Computed values

* In2GaAlAs4 (Pmm2): PET-MAD-S 1.6 (machine-learned potential) V/N 25.5 Å^3/atom
* PbSnGeSi (P-4m2, no. 115), 2 + 2 superlattice: SevenNet-0 (machine-learned potential) V/N 30.7 Å^3/atom
* GaAlN2 (Pmn2_1, no. 31), 4 + 4 superlattice: MACE-MPA-0 (machine-learned potential) V/N 11.2 Å^3/atom
* GaAlSc2N4 (P2/m, no. 10), 2 + 2 superlattice: SevenNet-0 (machine-learned potential) V/N 10.4 Å^3/atom
* trigonal NbLiO3: PET-OMat-S (machine-learned potential) V/N 11.1 Å^3/atom [experimental value: volume 10.62 Å³/atom (293 K, diffraction)]
* LaPd2GaSb (P4/nmm), 1 + 1 superlattice: PET-MAD-S 1.6 (machine-learned potential) V/N 21.2 Å^3/atom
* antiperovskite CdCNi3 (Pm-3m, no. 221): PBEsol V/N 11.1 Å^3/atom
* A15 AlNb3 (Pm-3n, no. 223): PET-MAD-S 1.6 (machine-learned potential) V/N 17.5 Å^3/atom
* Rh (Fm-3m): LDA V/N 13.3 Å^3/atom [experimental value: volume 13.75 Å³/atom (diffraction)]
* AlIn3As2P2 (Cm, no. 8), 2 + 2 superlattice: revPBE V/N 27.2 Å^3/atom
* NiPtCo (P3m1, no. 156): PBEsol V/N 12.3 Å^3/atom
* TaZrN2 (C2/m, no. 12): PET-OMAD-S (machine-learned potential) V/N 11.0 Å^3/atom
* ZnCdSeTe (P-4m2), 4 + 4 superlattice: PBEsol V/N 27.8 Å^3/atom
* SnTaBa2O6 (P4/mmm, no. 123): PBEsol V/N 14.4 Å^3/atom
* ZnHgS2 (P6_3mc, no. 186): PET-OMat-S (machine-learned potential) V/N 23.4 Å^3/atom
* GaInPAs (P-4m2, no. 115), 2 + 2 superlattice: PET-OMAD-S (machine-learned potential) V/N 24.0 Å^3/atom
* cubic ZrSrO3 (Pm-3m, no. 221): SevenNet-0 (machine-learned potential) V/N 14.8 Å^3/atom [experimental value: ZrSrO3 (Pnma): volume 13.79 Å³/atom (diffraction)]
* Nb2VTaN4 (Pmm2, no. 25), 2 + 2 superlattice: LDA V/N 9.9 Å^3/atom
* Pb2Sn2S2TeSe (Pm), 1 + 1 superlattice: PET-OMat-S (machine-learned potential) V/N 29.1 Å^3/atom
* Pb2Sn2Se2TeS (P4/mmm), 3 + 3 superlattice: SevenNet-l3i5 (machine-learned potential) V/N 29.6 Å^3/atom
* ZnPdHf2 (P4/mmm, no. 123): MACE-MPA-0 (machine-learned potential) V/N 18.2 Å^3/atom
* Pd2Au (P-3m1, no. 164): EAM (force field) V/N 15.5 Å^3/atom
* TaSiC2 (I-42d): PET-OMAD-S (machine-learned potential) V/N 12.1 Å^3/atom
* PdNiCo2GeSi3 (Pm, no. 6), 1 + 1 superlattice: PBEsol V/N 12.6 Å^3/atom
* BiBa4Sb (I4mm, no. 107), 1 + 1 superlattice: PET-OMAD-S (machine-learned potential) V/N 42.2 Å^3/atom
* LaBiTe2F2 (P3m1), 2 + 2 superlattice: PBEsol V/N 26.7 Å^3/atom
* Zn4TeSeS2 (Cm), 1 + 1 superlattice: r2SCAN V/N 22.5 Å^3/atom
* TiSiGe2 (P-4m2), 2 + 2 superlattice: MACE-MPA-0 (machine-learned potential) V/N 24.0 Å^3/atom
* TaTiNb2C2 (P3m1), 1 + 1 superlattice: PBE V/N 13.8 Å^3/atom
* GaAlIn2Sb4 (Pm, no. 6), 1 + 1 superlattice: PBEsol V/N 31.8 Å^3/atom
* AgCuIn2Se4 (I-4): PBE V/N 27.1 Å^3/atom
* In2Ga4AsPSb4 (P3m1), 1 + 1 superlattice: PBEsol V/N 28.0 Å^3/atom